[DFT-PBEsol] intermetallic MgLaZn2Ga (No. 119): density of electronic states g(E) within roughly 0.2 eV on either side of the Fermi level = 0.579 states/eV per atom, Voigt–Reuss–Hill shear modulus = 40.44 GPa, VRH-averaged elastic modulus E = 101.0 GPa, second-order elastic constant C11 = 118.3 GPa, second-order elastic constant C12 = 32.29 GPa, second-order elastic constant C13 = 50.61 GPa
[DFT-PBEsol] sodium tin gallium fluoride (NaSnGaF6) (No. 149): static dielectric constant ε0 = 14.9
[DFT-r2SCAN] Mg3Cd (Pm-3m): theoretical density = 3.562 g cm⁻³, mean nearest-neighbor separation = 3.126 angstrom, a-axis length = 4.421 angstrom, ⟨d⟩ from the Mg site to its 12 NNs = 3.126 angstrom
[DFT-PBEsol] PdPtNi2GeSi (P4mm), -2.4% uniaxial strain along [110], other dimensions held (remark: without LO-TO splitting): maximum zone-center phonon frequency (no LO-TO splitting) = 428 cm⁻¹
[LDA+U] ordered MgSn0.5Ge0.5O3 (No. 12): electron effective mass = 0.27 mₑ
[r2SCAN+D3(BJ)] strontium copper nitride (Sr6CuN) (No. 12), at the lattice parameters of Sr6AuN: density of electronic states g(E) within roughly 0.2 eV on either side of the Fermi level = 0.717 states/eV per atom
[DFT-HSE06] ordered Hf0.5Zr0.25Ti0.25O2 (No. 35): a-axis length = 6.743 angstrom, unit-cell parameter b = 6.766 angstrom, c = 6.329 angstrom, theoretical density = 7.177 g cm⁻³, mean nearest-neighbor separation = 2.016 angstrom
[PET-MAD-S 1.6 (machine-learned potential)] SnHgAgCuS4 (No. 82), +2.25% (001) biaxial strain, out-of-plane dimension fixed (remark: without LO-TO splitting): maximum zone-center phonon frequency (no LO-TO splitting) = 297 cm⁻¹
[r2SCAN+SOC] CaAl2S4 (I422): theoretical minimum direct band gap = 4.160 eV; vs measured: CaAl2S4 (Fddd): band gap 4.83 eV (single crystal, 13 K, optical absorption)
[rMGGAC] BaO4Br2 (No. 68): electron effective mass = 0.81 mₑ
[DFT-r2SCAN] yttrium scandium aluminum nitride (Y2Sc2AlN5) (No. 160), uniaxially strained by +2% along [1-100] (remark: without LO-TO splitting): maximum zone-center phonon frequency (no LO-TO splitting) = 661 cm⁻¹
[vdW-DF2] Li2TiF6 (Fm-3m): V/N = 12.8 Å³/atom; vs measured: Li2TiF6 (P42/mnm): volume 10.64 Å³/atom (diffraction)
[PET-OMat-S (machine-learned potential)] intermetallic LaAg3Au (No. 44): V/N = 22.3 Å³/atom
[rMS-RPBEl] scandium titanium nitride (Sc2TiN3) (No. 164), at the lattice parameters of Sc2HfN3: density of electronic states g(E) within roughly 0.2 eV on either side of the Fermi level = 0.249 states/eV per atom
[DFT-PBEsol] antifluorite lithium oxide, [001], [110] shear strain component = +2.25%: lowest zone-center optical phonon frequency (negative if imaginary) = 424.2 cm⁻¹, average electronic part of the relative permittivity = 2.945, zero-frequency electronic refractive index (directional average) = 1.716; vs measured: unstrained Li2O (Fm-3m): electronic permittivity 2.68 (infrared reflectivity), refractive index 1.64 (at 590 nm)
[DFT (LDA)] WZrSiGe (Pmm2) (remark: doubtful: it includes the strain energy of another functional's geometry): E_f = -0.20 eV atom⁻¹
[WC] AgCuB2S2Se2 (No. 5): theoretical minimum direct band gap = 1.766 eV
[DFT-r2SCAN] LaPt (Cmcm): E_f = -1.28 eV atom⁻¹; vs measured: formation enthalpy -199 kJ/mol (298 K, high temperature calorimetry)
[PET-OMat-S (machine-learned potential)] Cd6TeS5 (P1): E_f = -0.49 eV atom⁻¹
[DFT-HSE06] MgZnHg2SeTe3 (Pmm2) (remark: without LO-TO splitting): maximum zone-center phonon frequency (no LO-TO splitting) = 255 cm⁻¹
[DFT-HSE06] potassium strontium magnesium phosphide (K2SrMgP2) (No. 115): V/N = 30.1 Å³/atom
[DFT-r2SCAN] ZrTiAg (I4mm) (remark: without LO-TO splitting): maximum zone-center phonon frequency (no LO-TO splitting) = 250 cm⁻¹
[PET-OMat-S (machine-learned potential)] lanthanum zinc silicide (LaZnSi) (No. 194): lowest zone-center optical phonon frequency (negative if imaginary) = 87.19 cm⁻¹
[DFT-r2SCAN] silver cadmium aluminum telluride (AgCd2AlTe4) (No. 121), under 4.5 GPa pressure: lowest zone-center optical phonon frequency (negative if imaginary) = 17.78 cm⁻¹, average electronic part of the relative permittivity = 7.516, zero-frequency electronic refractive index (directional average) = 2.742